crystal  symmetry  case  experiment  method  average volume per atom [Å3/atom]
AlCuTi  P3m1  -  -  GGA-PBE  15.0
Cs₃BrCl₂  P-3m1  -  -  PET-OMAD-S (machine-learned potential)  35.1
ZnIn2  Fm-3m  -  -  GGA-PBEsol  22.9
ZnCdSSe  R3m  -  -  Stillinger-Weber (force field)  23.6
beta-tin Si  -  -  Si (Fd-3m): volume = 20.02 Å³/atom (diffraction)  vdW-DF-cx  15.5
NbMo  P21/m  -  -  GGA-PBEsol  16.3
alpha-Sn  -  -  volume = 34.19 Å³/atom (diffraction)  GGA-PBEsol  34.9
Mg₃NF₃  Pm-3m  -  volume = 10.71 Å³/atom (diffraction)  LDA  10.3
rocksalt TiC  -  -1.6% isotropic strain within the (001) plane  unstrained TiC (Fm-3m): volume = 10.13 Å³/atom (diffraction)  GFN1-xTB (tight binding)  9.6
VLuSe₄  I4₁/amd  -  -  GGA-PBEsol  25.9
CdCl2-type CdBr₂  -  -  -  PET-OMat-S+D3(BJ) (machine-learned potential)  29.2
WZrC₂  P-6m2  -  -  PET-OMat-S (machine-learned potential)  11.5
tetragonal CaC₂  -  at a pressure of 20 GPa  CaC2 (P-1) at ambient pressure: volume = 16.32 Å³/atom (diffraction)  PET-OMAD-S+D3(BJ) (machine-learned potential)  12.1
α-Hf  -  at a pressure of 6 GPa  Hf (P63/mmc) at ambient pressure: volume = 22.35 Å³/atom (diffraction)  GGA-PBE  21.5
rocksalt InN  -  -  InN (P63mc): volume = 15.39 Å³/atom (diffraction)  MACE-MPA-0 (machine-learned potential)  12.9
IrO2  P42/mnm  -2.25% biaxial strain in the (100) plane  unstrained IrO2 (P42/mnm): volume = 10.68 Å³/atom (diffraction)  MACE-MPA-0 (machine-learned potential)  11.0
PtAg3  Pmmm  -  -  LDA  15.7
AlAg  P3m1  -  AlAg (R-3m): volume = 17.18 Å³/atom (diffraction)  r²SCAN  16.5
rhombohedral TiBaO₃  -  -  volume = 12.85 Å³/atom (diffraction)  GGA-PBEsol  12.7
PtCu3  Pm-3m  at 3 GPa  -  GGA-PBEsol  12.2
PtTiSi  F-43m  -  -  PET-OMAD-S (machine-learned potential)  16.6
Mg₃CaS₄  Pm-3m  -  -  PET-OMAD-S (machine-learned potential)  18.8
L12 Cu₃Au  Pm-3m  at a pressure of 8 GPa  Cu3Au (Pm-3m) at ambient pressure: volume = 13.08 Å³/atom (diffraction)  EAM (force field)  12.6
half-Heusler SnAuSc  F-43m  -  volume = 22.04 Å³/atom (diffraction)  PET-OMAD-S (machine-learned potential)  22.0